Task: estimate the PBEsol result for YSc2InN4 (P2/m) (+2.4% biaxial strain in the (001) plane).
Answer: computed bandgap 0.65 eV

Q: What does MACE-MPA-0+D3(BJ) (machine-learned potential) give for Al4NPAs2 (#82)?
A: The volume per atom is 18.2 Å3/atom.

Q: What does PBE+D3(BJ) give for AlB7N8 (#187)?
A: The computed direct gap E_g,dir is 3.769 eV.

Task: estimate the GFN1-xTB (tight binding) result for GeSi7 (#25) (P = 2 GPa).
Answer: volume per atom 21.8 Å3/atom

Task: estimate the PET-OMat-S (machine-learned potential) result for C15 SrRh2 (remark: without LO-TO splitting).
Answer: maximum zone-center phonon frequency (no LO-TO splitting) 200 cm^-1

Q: What does PET-OMat-S (machine-learned potential) give for PbSiC2 (P3m1)?
A: The softest optical mode frequency at q = 0 (negative if unstable) is 137.2 cm^-1.

Q: What does MACE-MPA-0 (machine-learned potential) give for NbWMo2Ge8 (Pmmm)?
A: The K_0 is 148 GPa.

Q: What does HSE06 give for La2ScAlO6 (#123)?
A: The computed direct gap E_g,dir is 4.346 eV.

Q: What does PBEsol give for Ga2Al2B3As7 (I-4m2)?
A: The K_0 is 92 GPa.

Task: estimate the rev-vdW-DF2 result for rhombohedral graphite (C).
Answer: volume per atom 8.7 Å3/atom
When it is measured, the volume is 8.74 Å³/atom (diffraction).

Task: estimate the rev-vdW-DF2 result for SnBr2 (Pnma) (-2.4% biaxial strain in the (001) plane).
Answer: longest Br–X distance (X = first-shell neighbor) 2.926 angstrom and out-of-plane strain ε_⊥ for the (001) orientation 3.206 %

Q: What does PBE give for CsCl-type RuTi?
A: The density of states N(E) averaged over approximately E_F ± 0.2 eV is 0.272 states/eV per atom and the mean magnitude of the group velocity on the Fermi surface is 6.330 10⁵ m/s.